Formula & Space group & System & Method & Remark & Top optical phonon [cm⁻¹] & experiment \\
\hline
Cd$_{3}$BeS$_{2}$Se$_{2}$ & R3m, #160 & - & DFT-r2SCAN & without LO-TO splitting & 592 & - \\
Ca2BiSb2 & Immm & - & PET-MAD-S 1.6 (machine-learned potential) & without LO-TO splitting & 175 & - \\
Ag2CaO4 & I41/a & - & DFT-r2SCAN & without LO-TO splitting & 610 & - \\
3R-MoSSe & R3m & - & rev-vdW-DF2 & without LO-TO splitting & 428 & MoSSe (Janus 2H-type monolayer, P3m1): highest zone-centre phonon 444 cm⁻¹ (monolayer, 10 K, Raman) \\
Ca$_{2}$GeO$_{4}$ & Ama2, #40 & - & DFT-r2SCAN & without LO-TO splitting & 755 & - \\
TlAlPAs & Cc & - & DFT-PBEsol & without LO-TO splitting & 430 & - \\
LuSbO$_{4}$ & P2/c, #13 & in the unit cell of LuBiO$_{4}$ & DFT-HSE06 & without LO-TO splitting & 721 & - \\
B2 GaCo & - & pressure: 3 GPa & DFT (LDA) & without LO-TO splitting & 257 & - \\
β-HfMo2O8 & C2/c & - & DFT-PBEsol & without LO-TO splitting & 1004 & - \\
sperrylite (PtAs$_{2}$) & - & - & PET-OMAD-S (machine-learned potential) & without LO-TO splitting & 275 & - \\
LiSnP & P63mc & - & PET-OMAD-S (machine-learned potential) & doubtful: it relaxed to a cell whose proportions differ from the given one's by over 8%; without LO-TO splitting & 333 & - \\
MgTe2 & Pnnm & - & HISS+SOC & without LO-TO splitting & 228 & - \\